Calculated properties

GGA-PBEsol gives triclinic AsGa$_{2}$In$_{2}$P$_{2}$Sb (P1, no. 1) a volume of 25.4 Å3/atom.

SevenNet-0 (machine-learned potential) gives monoclinic GeHfO$_{4}$ (P2$_{1}$, no. 4) a volume of 25.6 Å3/atom. Experiment gives GeHfO4 (I41/a) a volume of 10.34 Å³/atom (diffraction).

GGA-PBE predicts that rhombohedral bismuth scandate (R3m, no. 160) has a volume of 15.1 Å3/atom. Experiment gives BiScO3 (C2) a volume of 13.73 Å³/atom (diffraction).

GGA-PBE gives InGaAl2N4 (P-42m) a volume of 12.2 Å3/atom.

MACE-MPA-0 (machine-learned potential) gives hexagonal zinc(II) sulfide (P6$_{3}$mc, no. 186) (initialized in form 1 of P63mc) a volume of 20.2 Å3/atom. Measurements on ZnS (P63mc) find a volume of 19.78 Å³/atom (16-layer polytype, diffraction).

MACE-MPA-0 (machine-learned potential) predicts that cubic potassium hexachloromolybdate(III) (Fm-3m, no. 225) has a volume of 31.9 Å3/atom.

MACE-MPA-0 (machine-learned potential) gives hexagonal IrMn$_{6}$Pd (P-6m2, no. 187) a volume of 12.5 Å3/atom.

EAM (force field) predicts that tetragonal CoFe$_{6}$Pt (P4/mmm, no. 123) (-0.8% (100) biaxial strain) has a volume of 11.4 Å3/atom.

PET-MAD-S 1.6 (machine-learned potential) gives monoclinic Al$_{3}$InMg$_{10}$ (Cm, no. 8) a volume of 21.5 Å3/atom.

GGA-PBE predicts that orthorhombic O$_{6}$Si$_{2}$Zr (C222, no. 21) (at 2 gigapascals) has a volume of 17.1 Å3/atom.

PET-OMAD-S (machine-learned potential) predicts that rhombohedral LiNaNbS$_{6}$Sb (R3, no. 146) (+3% uniaxial strain parallel to [0001]) has a volume of 25.0 Å3/atom.

SevenNet-0 (machine-learned potential) predicts that Cs4GaPCl12 (R-3m) (remark: doubtful: it relaxed to a cell whose proportions differ from the given one's by over 8%) has a volume of 34.5 Å3/atom.

PET-OMAD-S (machine-learned potential) gives PbZn2N2 (P-3m1) a volume of 13.6 Å3/atom.

LDA gives As4AlGaN3P3 (P3m1) a volume of 18.1 Å3/atom.

PBE+U predicts that Ca4Cr6MoO16 (Fmm2) has a volume of 17.0 Å3/atom.

LDA+U predicts that orthorhombic CoF$_{4}$Ni (Cmmm, no. 65) (+1.2% (001) biaxial strain) (remark: doubtful: the cell isn't fully relaxed) has a volume of 10.9 Å3/atom.

SevenNet-0 (machine-learned potential) gives tetragonal PbS$_{6}$SnTi$_{2}$ (P4/mmm, no. 123) a volume of 21.1 Å3/atom.

EAM (force field) predicts that orthorhombic Pd$_{2}$Pt (Cmmm, no. 65) has a volume of 14.7 Å3/atom.

PET-OMat-S (machine-learned potential) gives Zr6CN5 (P2/m) a volume of 12.3 Å3/atom.

MACE-MPA-0 (machine-learned potential) predicts that Cd4SSeTe2 (P3m1) (+2% uniaxial strain along [0001]) has a volume of 32.8 Å3/atom.

revTPSS predicts that rhombohedral RhRu (R-3m, no. 166) has a volume of 13.6 Å3/atom.

PET-MAD-S 1.6 (machine-learned potential) predicts that RbPb2I5 (I4/mcm) (+1.5% biaxial strain in the (110) plane) has a volume of 41.6 Å3/atom.

PET-OMAD-S (machine-learned potential) gives In2PAs (F-43m) a volume of 26.8 Å3/atom.

GFN1-xTB (tight binding) predicts that trigonal S$_{3}$SeTi$_{2}$ (P3m1, no. 156) (remark: doubtful: it relaxed to a cell whose proportions differ from the given one's by over 8%) has a volume of 17.5 Å3/atom.